Simulation summary

crystal  space group  case  method  remark  result  expt.
chalcopyrite copper gallium diselenide  -  biaxially strained by +2.4% in the (001) plane, cell otherwise fixed  r2SCAN  -  avg. NN distance rNN 2.457 Å; shortest Ga–neighbor distance in the first coordination shell 2.465 Å; longest Ga bond length in the first coordination shell 2.465 Å  -
Ga3In9Se6TeS5  P31m, #157  (0001) plane strained biaxially by -3%  PBEsol+D3(BJ)  -  hole effective mass (harmonic mean over directions) 0.295 mₑ  -
ordered GaP0.25As0.75  Amm2, #38  (001) plane strained biaxially by +3%  GW (G₀W₀@PBE)  -  calculated bandgap 1.02 eV  GaP0.25As0.75 (alloy, F-43m): band gap 1.72 eV (film, photoluminescence)
LiSiH3O3  Pna2_1, #33  -  r²SCAN+D3(BJ)  -  hole effective mass (harmonic mean over directions) 3.003 mₑ  -
β-tin nitride  P6_3/m, #176  initial structure: P63  LAK  doubtful: it includes the strain energy of another functional's geometry  energy per atom referenced to the P63/m structure -0.14 meV atom⁻¹  -
Zn5S4Se  R3m  -  PBEsol  -  hole effective mass (harmonic mean over directions) 0.389 mₑ  -
sodium indate  R-3m, #166  under 20 GPa pressure  PBE  -  cell volume per atom 11.1 Å^3/atom  -
Sr2SnTiO6  I4/m  -1.5% biaxial strain in the (100) plane  PBEsol  -  E(ε) − E(0) 6.409 meV atom⁻¹; mean in-plane stress σ∥ (positive = tensile) -5.340 GPa  -
ordered W0.75Mo0.25Te2  Pmm2, #25  (010) plane strained biaxially by +3%  PBE  -  hole effective mass (harmonic mean over directions) 1.036 mₑ  -
Pb4AuRh  I422, #97  (001) plane strained biaxially by +2%  PBE  -  mean density of states in a window of roughly ±0.2 eV centred on EF 0.580 states/eV per atom; E(ε) − E(0) 5.974 meV atom⁻¹; mean in-plane stress σ∥ (positive = tensile) 1.952 GPa  -
V2MoNbO8  Pmmm, #47  biaxially strained by +1.6% in the (001) plane, cell otherwise fixed  SevenNet-l3i5 (machine-learned potential)  -  E(ε) − E(0) 7.420 meV atom⁻¹; mean in-plane stress σ∥ (positive = tensile) 3.521 GPa  -
VNbC2  R-3m, #166  fixed ZrVC2 cell  PBEsol  -  mean density of states in a window of roughly ±0.2 eV centred on EF 0.479 states/eV per atom; Fermi velocity averaged over the Fermi surface 4.449 10⁵ m/s  -